Computed values

With PET-OMAD-S (machine-learned potential), we obtain for SrPtZnGa in No. 160 an atomic volume of 22.2 Å³ per atom.

With PET-MAD-S 1.6 (machine-learned potential), we obtain for zinc-blende beryllium selenide an atomic volume of 17.2 Å³ per atom.

With PET-MAD-S 1.6 (machine-learned potential), we obtain for Zr2Ti2Hf3Si5 in C2 an atomic volume of 17.7 Å³ per atom.

With DFT-PBEsol, we obtain for rock-salt GeSe in Fm-3m an atomic volume of 21.5 Å³ per atom. Experiment gives GeSe (Pnma) a volume of 22.91 Å³/atom (diffraction).

Calculations on BeGeAs2 in R3m with MACE-MPA-0 (machine-learned potential) yield an atomic volume of 20.3 Å³ per atom.

Calculations on AgCuIn2 in No. 25 with MACE-MPA-0 (machine-learned potential) yield an atomic volume of 20.3 Å³ per atom.

Calculations on Al2NP in No. 160 (Pm-ordered, unlike-pair fraction 50%) with MACE-MPA-0 (machine-learned potential) yield an atomic volume of 15.2 Å³ per atom.

With DFT-PBE, we obtain for calcium wolframate (CaWO4) in No. 141 an atomic volume of 15.5 Å³ per atom. Experiment gives CaWO4 (I41/a) a volume of 13.03 Å³/atom (diffraction).

With DFT-PBE, we obtain for molybdenum monocarbide (MoC) in No. 216 an atomic volume of 13.0 Å³ per atom.

With DFT-PBEsol, we obtain for Ti6AlSiC4 in P-6m2 (+2% biaxial strain in the (0001) plane) an atomic volume of 12.4 Å³ per atom.

With PET-OMat-S (machine-learned potential), we obtain for Co2GeSi in No. 4 (ε_[001] = -0.5%, uniaxial) an atomic volume of 11.6 Å³ per atom.

Calculations on Pt2GeSi in No. 4 with PET-OMat-S (machine-learned potential) yield an atomic volume of 16.0 Å³ per atom.

With DFT-PBE, we obtain for Ga6Al2N7P in Cm an atomic volume of 12.4 Å³ per atom.

Calculations on WP2 in Cmc21 (+2.4% uniaxial strain along [100]) with PET-OMAD-S (machine-learned potential) yield an atomic volume of 14.7 Å³ per atom. As measured, unstrained WP2 (Cmc21) has a volume of 14.64 Å³/atom (diffraction).

With DFT-PBEsol, we obtain for rutile zinc(II) fluoride in No. 136 (ε_[100] = -0.8%, uniaxial) an atomic volume of 11.6 Å³ per atom. As measured, unstrained ZnF2 (P42/mnm) has a volume of 11.55 Å³/atom (diffraction).

With PET-OMAD-S (machine-learned potential), we obtain for TiHfS4 in No. 65 an atomic volume of 20.5 Å³ per atom.

Calculations on KCuH2O2 in Amm2 with DFT-PBE yield an atomic volume of 12.5 Å³ per atom.

Calculations on HgZnSSe in R3m (-1.5% biaxial strain in the (0001) plane) with DFT (LDA) yield an atomic volume of 22.8 Å³ per atom.

Calculations on Mn2Ni4CdSi in No. 166 with DFT-PBEsol yield an atomic volume of 12.1 Å³ per atom.

With DFT-PBE, we obtain for Al3As2PO12 in C2 (-1.6% uniaxial strain along [001]) an atomic volume of 14.2 Å³ per atom.

Calculations on Ga5AlN6 in No. 156 with r2SCAN+rVV10 yield an atomic volume of 11.1 Å³ per atom.

With PET-OMat-S (machine-learned potential), we obtain for ScInAl2N4 in No. 10 an atomic volume of 10.3 Å³ per atom.

Calculations on ZrZn2In in No. 123 with revPBE yield an atomic volume of 18.8 Å³ per atom.

With DFT-PBEsol, we obtain for SnGe3C4 in No. 156 an atomic volume of 12.9 Å³ per atom.

With GFN1-xTB (tight binding), we obtain for TiSi5C6 in No. 146 an atomic volume of 11.4 Å³ per atom.

Calculations on platinum (Pt) with DFT-PBEsol yield an atomic volume of 15.1 Å³ per atom. In experiments on Pt (Fm-3m), the volume is 15.08 Å³/atom (diffraction).

Calculations on copper(I) gallium oxide (CuGaO2) in No. 160 with DFT (LDA) yield an atomic volume of 11.4 Å³ per atom. In experiments on CuGaO2 (R-3m), the volume is 11.32 Å³/atom (diffraction).

Calculations on BaPbHf2O6 in No. 38 with rSCAN yield an atomic volume of 14.3 Å³ per atom.

Calculations on cassiterite (tin(IV) oxide) ((110) biaxial strain, ε = -1%) with DFT (LDA) yield an atomic volume of 11.5 Å³ per atom. In the lab, unstrained SnO2 (P42/mnm) shows a volume of 11.91 Å³/atom (diffraction).

With DFT-PBEsol, we obtain for Sn2HfTiO6 in No. 123 an atomic volume of 12.9 Å³ per atom.

Calculations on CuBiO2 in No. 156 with PBE+D3 yield an atomic volume of 17.0 Å³ per atom.

Calculations on SnSi3Ge4 in No. 160 with GFN1-xTB (tight binding) yield an atomic volume of 24.2 Å³ per atom.